First-principles data

V$_{4}$Ba$_{3}$O$_{13}$ (#15) by DFT-PBEsol => optical permittivity ε$_{opt}$ 3.58
rock-salt HfC (Fm-3m) by r2SCAN+rVV10, corrected for spin-orbit coupling => E$_{f}$ -1.12 eV per atom [experimental value: formation enthalpy -230.3 kJ/mol (B1, 298 K)]
MnP-type nickel monosilicide by vdW-DF3-opt2 => mean atomic volume 12.1 Å³/atom [experimental value: volume 12.10 Å³/atom (diffraction)]
chalcostibite copper antimony disulphide (#62) by DFT-PBE (remark: without LO-TO splitting) => highest Γ-point phonon frequency 321 cm^-1 [experimental value: CuSbS2 (orthorhombic chalcostibite, Pnma): highest zone-centre phonon 332 cm⁻¹ (film, Raman spectroscopy)]
diiridium trisulfide (#60) by MS2 => mean atomic volume 15.6 Å³/atom
As2O5 (P212121) by SCAN => calculated smallest direct gap 2.47 eV
pentavanadium trisilicide (#140) by revPBE+D3 => magnetic moment per atom 0.00 μB per atom
SnZrPd$_{2}$ (#225) by RPBE => E$_{f}$ -0.70 eV per atom
zinc-blende gallium monophosphide by r2SCAN+D3 => highest Γ phonon frequency (with NAC) 402 cm^-1, zone-center LO phonon frequency 402 cm^-1 [experimental value: zone-centre LO phonon 402 cm⁻¹ (300 K)]
barium zinc oxysulfide (#63) by PBE+D3 => E$_{f}$ -1.88 eV per atom
alpha-Zn$_{2}$BaAs$_{2}$ (#62) by vdW-DF3-opt2 => calculated smallest direct gap 0.23 eV
YAG (Y3Al5O12) (Ia-3d) by HSEsol => calculated smallest direct gap 6.20 eV [experimental value: band gap 8.0 eV]
alpha-cerium dicarbide by PBE0 => lattice constant a 3.874 Å, lattice parameter c 6.469 Å [experimental value: a = 3.878, c = 6.488 Å]
rock-salt BaS (Fm-3m), on the r2SCAN+rVV10 structure by r2SCAN+rVV10 with independent particles and HSE06's gap, at long wavelengths => optical index n 2.10, double refraction 0.000 [experimental value: refractive index 2.155 (at 589 nm)]
zincblende magnesium monosulfide, based on the r2SCAN crystal structure by LC-ωPBE => calculated smallest direct gap 9.53 eV
AlB2-type hafnium diboride (#191) by LAK => elastic modulus C$_{33}$ 476 GPa, elastic modulus C$_{44}$ 274 GPa, elastic modulus C$_{66}$ 284 GPa
gamma'-molybdenum monocarbide (#194) by RPBE => elastic modulus C$_{33}$ 459 GPa, elastic modulus C$_{44}$ 154 GPa, elastic modulus C$_{66}$ 174 GPa
magnetite (triiron tetraoxide) by optB86b-vdW => mean atomic volume 10.3 Å³/atom [experimental value: volume 10.57 Å³/atom (diffraction)]
caesium silver bismuth chloride double perovskite (#225) by DFT-PBEsol => elastic modulus C$_{33}$ 48.5 GPa, elastic modulus C$_{44}$ 8.1 GPa, elastic modulus C$_{66}$ 8.1 GPa [experimental value: C44 8.55 GPa (single crystal, 293 K, Brillouin light scattering)]
half-Heusler MnNiSb (F-43m) by MS2 => E$_{f}$ -0.27 eV per atom
ammonium chloride phase III by HSE06+D3 => B$_{0}$ 27 GPa [experimental value: NH4Cl (solid, Pm-3m): bulk modulus 17.8 GPa (298 K, adiabatic)]
tetragonal bismuth(III) oxychloride (#129) by DFT-HSE06 (remark: the highest of several in any direction) => zone-center LO phonon frequency 554 cm^-1
alpha-magnesium dihydride by r2SCAN+rVV10 => atomisation energy per atom 2.44 eV per atom [experimental value: cohesive energy 658.3 kJ/mol (enthalpy of atomisation at 298 K)]
wurtzite-stannite CdCu$_{2}$SiS$_{4}$ by rVV10 => lattice constant a 7.701 Å, lattice parameter b 6.521 Å, lattice parameter c 6.321 Å [experimental value: a = 7.609, b = 6.481, c = 6.249 Å (single crystal, 296 K, single-crystal XRD, on the paper's own axes)]
MoPt2-type Pt$_{2}$V by DFT-HSE06 (remark: in its own antiferromagnetic order) => magnetic moment per atom 0.00 μB per atom
caesium tetrachloromercurate (#62) by HSE06+D3 => calculated band gap 4.34 eV
In$_{2}$BaO$_{4}$ (#14) by DFT-HSE06 => lattice constant a 10.414 Å, lattice parameter b 5.843 Å, lattice parameter c 14.478 Å, β 110.36 °
calcium metavanadate (#12) by r2SCANh => calculated band gap 4.19 eV
D88 pentatitanium trisilicide by revPBE => E$_{f}$ -0.76 eV per atom [experimental value: formation enthalpy -138 kcal/mol (298 K)]
gamma-disilver tungstate (#227) by B3LYP => E$_{f}$ -1.45 eV per atom [experimental value: Ag2WO4 (phase not stated): formation enthalpy -965.71 kJ/mol]
NiGd (#63) by r2SCAN+rVV10 => E$_{f}$ -0.31 eV per atom [experimental value: formation enthalpy -60 kJ/mol (298 K, high temperature calorimetry)]
orthorhombic calcium zirconium trioxide (#62) by PBE+D3 => lattice constant a 5.769 Å, lattice parameter b 8.008 Å, lattice parameter c 5.573 Å [experimental value: a = 4.02 Å (perovskite, pseudocubic cell, on the paper's own axes)]